Computed values

When hafnon (hafnium(IV) silicate) (+1.5% uniaxial strain parallel to [001]) is calculated with HSE06 (remark: without LO-TO splitting), the ω_max(Γ) is 1016 1/cm. When unstrained HfSiO4 (I41/amd) is measured, the highest zone-centre phonon is 1018 cm⁻¹ (Raman spectroscopy).
We ran r2SCAN on AgBO2 (silver metaborate) (Cc) and found that its enthalpy of formation is -1.6 eV per atom.
When Z-phase NbCrN is calculated with r2SCAN, the length of lattice vector a is 3.009 angstrom, the c lattice constant is 7.356 angstrom, the density is 7.923 g/cm³ and the mean NN distance is 2.074 angstrom. Experiment gives NbCrN (P4/nmm) a = 3.029, c = 7.36 Å (powder X-ray diffraction).
When LiGaSSe (I212121) (-3% biaxial strain in the (010) plane) is calculated with PBEsol+D3, the volume per atom is 20 A^3/atom.
When γ-TeO2 (P212121) is calculated with r2SCAN, the static dielectric constant is 15. As measured, TeO2 (P41212) has a static permittivity of 23.44 (single crystal).
When YRhIn2 (Cmcm) (+0.8% biaxial strain in the (100) plane) is calculated with r2SCAN+SOC, the volume per atom is 22 A^3/atom.
We ran PET-OMAD-S (machine-learned potential) on the rubidium cesium scandium sulfide RbCsSc2S4 (P-6m2) and found that its arithmetic mean of the Voigt and Reuss shear moduli is 31.92 GPa, its VRH-averaged elastic modulus E is 79.26 GPa, its elastic stiffness constant C11 is 89.47 GPa, its elastic stiffness constant C12 is 29.00 GPa, its elastic stiffness constant C13 is 28.95 GPa and its elastic stiffness constant C33 is 108.9 GPa.
We ran r2SCAN on MgPbP2O8 (C2/m) (remark: without LO-TO splitting) and found that its ω_max(Γ) is 1237 1/cm.
We ran HSE06 on the lead silicide PbSi3 (C2/m) and found that its enthalpy of formation is 0.3 eV per atom.
When the potassium strontium magnesium phosphide K2SrMgP2 (P-4m2) is calculated with PBEsol, the min. optical phonon freq. at Γ (imag. as negative) is 61.77 1/cm, the ε_∞ (isotropic average) is 6.197 and the mean long-wavelength refractive index is 2.489.
When the magnesium nickel oxide Mg2NiO3 (Immm) (-1% uniaxial strain parallel to [100]) is calculated with rigid-ion Morse (force field), the frequency of the highest optical mode at Γ in the computed cell is 706.6 1/cm, the elastic strain energy is 0.801 meV/atom and the tension-positive uniaxial stress is -2.745 GPa.
We ran r2SCAN on ε-bismuth sesquioxide (under biaxial strain of -1.5% in the (100) plane) and found that its b is 12.50 angstrom, its c lattice constant is 5.519 angstrom, its density is 8.610 g/cm³, its mean NN distance is 2.110 angstrom, its minimum first-shell distance around Bi is 2.093 angstrom and its longest Bi–X distance (X = first-shell neighbor) is 2.521 angstrom. In the lab, Bi2O3 (Pccn) shows a = 4.955, b = 12.73, c = 5.585 Å (293 K, diffraction, on the paper's own axes). In the lab, unstrained Bi2O3 (bismite, P21/c) shows a density of 9 g/cm³.
We ran SOGGA on BaSiN2 (I-42d) (remark: without LO-TO splitting) and found that its ω_max(Γ) is 972 1/cm.
When AlGa2PAs2 (I-4m2) is calculated with SG4 (remark: doubtful: it includes the strain energy of another functional's geometry), the enthalpy of formation is -0.3 eV per atom.
When the potassium sodium copper selenide KNaCu2Se2 (P-3m1) is calculated with HSE06, the volume per atom is 22 A^3/atom.
We ran PBEsol on Na2SrSnBr6 (R3) (remark: doubtful: two programs disagree under PBEsol) and found that its harmonic mean of the directional hole effective masses is 4.512 m_0.